Calculated properties

Task: estimate the HSE result for rhombohedral CaCS$_3$ (R$\bar{3}$c).
Answer: high-frequency dielectric constant ε$_∞$ 4.21, lowest zone-centre optical mode frequency -55 1/cm and highest Γ-point phonon frequency including LO–TO splitting 981 1/cm

Q: What does r²SCAN give for orthorhombic Sr$_2$AgAu (Amm2)?
A: The theoretical density is 6.56 g/cm3, the energy above the convex hull of competing phases is -1 meV atom⁻¹ and the D(E$_F$) is 0.62 per eV per atom.

Task: estimate the r²SCAN result for Mg2RuGe (P63/mmc).
Answer: volume per atom 17 A^3/atom

Task: estimate the r²SCAN result for Ra2CaCl6 (Immm).
Answer: high-frequency dielectric constant ε$_∞$ 2.83

Task: estimate the r²SCAN+rVV10 result for K2Li2Th3P4 (P-3m1).
Answer: volume per atom 27 A^3/atom

Q: What does r²SCAN+rVV10 give for tetragonal TlPbTe$_2$Br$_2$ (P4mm)?
A: The total magnetic moment per atom is 0.0 μB/atom.

Q: What does r²SCAN give for half-Heusler LiAlGe?
A: The calculated minimum direct energy gap is 1.95 eV.

Task: estimate the HSE06+D3 result for La2GeI2 (R-3m).
Answer: calculated minimum direct energy gap 0.67 eV, theoretical density 5.66 g/cm3 and energy above the convex hull of competing phases -5 meV atom⁻¹

Q: What does HSE give for rhombohedral BeSiF$_6$ (R$\bar{3}$)?
A: The calculated band-gap energy is 11.3 eV.

Task: estimate the r²SCAN result for orthorhombic CsAc$_2$CuTeSe$_3$ (Cmcm).
Answer: E$_f$ -1.8 eV/atom

Q: What does r²SCAN+rVV10 give for Rb2NaRhF6 (Fm-3m)?
A: The volume per atom is 15 A^3/atom.
As measured, it has a volume of 15.31 Å³/atom (diffraction).

Task: estimate the r²SCAN result for orthorhombic Ba$_3$Al$_2$Ge$_2$ (Immm).
Answer: ħω_p (r²SCAN) 2.07 eV, ρ(300 K) for 8 nm × 8 nm wire from r2SCAN 62.7 uOhm cm, phonon-limited resistivity at 77 K from the Ziman formula (r2SCAN) 18.33 uOhm cm, r2SCAN phonon-limited TCR at 300 K 0.35 % per K, τ$_{Drude}$ (300 K, r2SCAN) 11.3 fs and ratio of the largest to the smallest principal resistivity 21.43

Q: What does r²SCAN give for Ba3LuSb2O9 (Immm)?
A: The calculated band-gap energy is 2.2 eV.

Q: What does r²SCAN give for rhombohedral ErNb$_3$C$_4$ (R$\bar{3}$m)?
A: The superconducting gap variation over the Fermi surface (r2SCAN) is 35 %, the clean-limit coherence length (r2SCAN) is 22 nm, the λ$_L$ (clean limit, r2SCAN) is 65 nm, the r2SCAN-calculated λ × mean-squared phonon energy is 1356 meV², the α²F-weighted log-average phonon energy from r2SCAN is 24.9 meV and the depairing critical current density in the clean limit is 110 MA/cm².

Task: estimate the r²SCAN+D4, averaged at 300 K result for rhombohedral Li$_6$BAs$_3$ (R$\bar{3}$c).
Answer: average hole effective mass 0.98 mₑ

Q: What does GGA-PBEsol give for tetragonal ScMoSi (P4/nmm)?
A: The theoretical density is 5.56 g/cm3 and the D(E$_F$) is 0.71 per eV per atom.